Task: estimate the BLYP result for MgY<sub>2</sub>NiAg (No. 65) (biaxial ε<sub>∥</sub> = +4.5%, (100) plane).
Answer: density of states within about 0.2 eV of the Fermi level 0.878 states/eV per atom, energy relative to the unstrained cell 28.13 meV/atom and mean in-plane stress, positive in tension 3.735 GPa

Q: What does AM05 give for tetragonal LaScN2 (P4/mmm, No. 123) (remark: doubtful)?
A: The density of states within about 0.2 eV of the Fermi level is 0.137 states/eV per atom.

Task: estimate the optB88-vdW result for Al<sub>3</sub>Ge<sub>2</sub> (No. 127) (remark: doubtful).
Answer: density of states within about 0.2 eV of the Fermi level 0.431 states/eV per atom

Task: estimate the PBE result for WCr<sub>3</sub>N<sub>4</sub> (No. 187) (remark: doubtful).
Answer: density of states within about 0.2 eV of the Fermi level 0.698 states/eV per atom

Task: estimate the PBE result for Cr<sub>2</sub>FeRuN (No. 123).
Answer: density of states within about 0.2 eV of the Fermi level 1.192 states/eV per atom

Q: What does rev-vdW-DF2 give for cubic tantalum carbide?
A: The density of states within about 0.2 eV of the Fermi level is 0.321 states/eV per atom and the mean Fermi velocity is 9.451 10⁵ m/s.

Task: estimate the PBE result for HfN (P63/mmc).
Answer: density of states within about 0.2 eV of the Fermi level 0.263 states/eV per atom, shear modulus (Hill average) 150.5 GPa, Young's modulus (Hill average) 376.9 GPa, elastic constant C11 499.1 GPa, elastic constant C12 144.0 GPa and elastic constant C13 116.3 GPa
Experiment gives HfN (rock salt, Fm-3m) a shear modulus of 174 GPa and a Young's modulus of 498 GPa (orientation average from single-crystal elastic constants).

Q: What does PBE give for NbO2 (Fm-3m) (at 6 GPa)?
A: The density of states within about 0.2 eV of the Fermi level is 1.164 states/eV per atom and the mean Fermi velocity is 1.883 10⁵ m/s.

Task: estimate the PBE result for antiperovskite Cu<sub>3</sub>PdN (biaxial ε<sub>∥</sub> = +3%, (110) plane).
Answer: density of states within about 0.2 eV of the Fermi level 0.118 states/eV per atom, energy relative to the unstrained cell 14.43 meV/atom and mean in-plane stress, positive in tension 6.512 GPa

Task: estimate the PBE result for beta-brass (CuZn) (Pm-3m).
Answer: density of states within about 0.2 eV of the Fermi level 0.253 states/eV per atom and mean Fermi velocity 12.72 10⁵ m/s

Task: estimate the PBE result for SnReSe<sub>4</sub> (No. 10).
Answer: density of states within about 0.2 eV of the Fermi level 0.563 states/eV per atom, spin polarisation near the Fermi level 24.38 % and largest spin moment on one atom 1.128 μB

Q: What does PBE+D3(BJ) give for Li<sub>3</sub>In (No. 225) (in the unit cell of Li<sub>3</sub>Hg)?
A: The density of states within about 0.2 eV of the Fermi level is 0.369 states/eV per atom and the mean Fermi velocity is 8.867 10⁵ m/s.

Task: estimate the r2SCAN result for FeNiB2 (Pmc21) (+2.25% biaxial strain in the (001) plane) (remark: doubtful).
Answer: density of states within about 0.2 eV of the Fermi level 0.124 states/eV per atom

Task: estimate the PBE result for TiNbCu<sub>2</sub> (No. 25) (P = 8 GPa).
Answer: density of states within about 0.2 eV of the Fermi level 0.698 states/eV per atom and mean Fermi velocity 3.937 10⁵ m/s

Task: estimate the r2SCAN result for Pt3NiAl4 (R3) (+1% biaxial strain in the (0001) plane, other dimensions held).
Answer: density of states within about 0.2 eV of the Fermi level 0.187 states/eV per atom, energy relative to the unstrained cell 3.882 meV/atom and mean in-plane stress, positive in tension 4.289 GPa

Task: estimate the rVV10 result for AlW3Mo4 (P2).
Answer: density of states within about 0.2 eV of the Fermi level 0.558 states/eV per atom

Q: What does PBE+SOC give for PbSi (No. 119)?
A: The density of states within about 0.2 eV of the Fermi level is 0.490 states/eV per atom and the mean Fermi velocity is 11.13 10⁵ m/s.

Task: estimate the PBEsol result for SrPbO<sub>3</sub> (strontium plumbate) (No. 221) (remark: doubtful).
Answer: density of states within about 0.2 eV of the Fermi level 0.084 states/eV per atom

Task: estimate the WC result for beta-tin silicon (No. 141).
Answer: density of states within about 0.2 eV of the Fermi level 0.357 states/eV per atom and mean Fermi velocity 12.47 10⁵ m/s

Q: What does PBE give for RuCo<sub>2</sub>Si<sub>6</sub> (No. 71)?
A: The density of states within about 0.2 eV of the Fermi level is 0.462 states/eV per atom.

Q: What does vdW-DF-cx give for NiCdGa<sub>4</sub>Bi<sub>4</sub> (No. 21) (P = 4.5 GPa)?
A: The density of states within about 0.2 eV of the Fermi level is 0.469 states/eV per atom.

Q: What does PBEsol give for SrCaW<sub>2</sub>O<sub>6</sub> (No. 123)?
A: The density of states within about 0.2 eV of the Fermi level is 0.308 states/eV per atom.

Task: estimate the rSCAN result for fluorite-type lutetium dihydride (-3% biaxial (001) strain at constant perpendicular cell length).
Answer: density of states within about 0.2 eV of the Fermi level 0.175 states/eV per atom and mean Fermi velocity 7.819 10⁵ m/s

Task: estimate the rSCAN result for Li2PbNAs (P4/mmm).
Answer: density of states within about 0.2 eV of the Fermi level 0.511 states/eV per atom

Q: What does PBE+D3(BJ) give for PbGeAs2 (P3m1)?
A: The density of states within about 0.2 eV of the Fermi level is 0.150 states/eV per atom and the mean Fermi velocity is 3.682 10⁵ m/s.

Q: What does LDA give for Be<sub>3</sub>MnCoZn<sub>3</sub> (No. 115)?
A: The density of states within about 0.2 eV of the Fermi level is 0.498 states/eV per atom, the spin polarisation near the Fermi level is 12.46 % and the largest spin moment on one atom is 1.607 μB.

Task: estimate the r2SCAN result for YAg<sub>2</sub> (No. 139) (strained +2.25% in shear between [110] and [001]).
Answer: density of states within about 0.2 eV of the Fermi level 0.383 states/eV per atom, mean Fermi velocity 6.020 10⁵ m/s, energy relative to the unstrained cell 1.002 meV/atom and shear stress 0.695 GPa

Task: estimate the r2SCAN result for CoNiGeSi (No. 4).
Answer: density of states within about 0.2 eV of the Fermi level 0.442 states/eV per atom

Q: What does r2SCAN+SOC give for LiCuAsCl (No. 59)?
A: The density of states within about 0.2 eV of the Fermi level is 0.210 states/eV per atom.

Task: estimate the optB88-vdW result for TaMo<sub>2</sub>S<sub>3</sub>Se<sub>3</sub> (No. 156).
Answer: density of states within about 0.2 eV of the Fermi level 0.286 states/eV per atom

Task: estimate the PBE result for CrVO4 (Cmmm) (started as Cmmm).
Answer: density of states within about 0.2 eV of the Fermi level 0.359 states/eV per atom, spin polarisation near the Fermi level 98.38 % and largest spin moment on one atom 1.940 μB
In the lab, CrVO4 (Cmcm) shows an ordered moment of 2.1 μB (powder, for Cr, 4.2 K, low-resolution neutron diffraction).

Q: What does r2SCAN+D3(BJ) give for TiReS<sub>2</sub>Te<sub>2</sub> (No. 187) (in the unit cell of TaReS<sub>2</sub>Te<sub>2</sub>)?
A: The density of states within about 0.2 eV of the Fermi level is 0.822 states/eV per atom.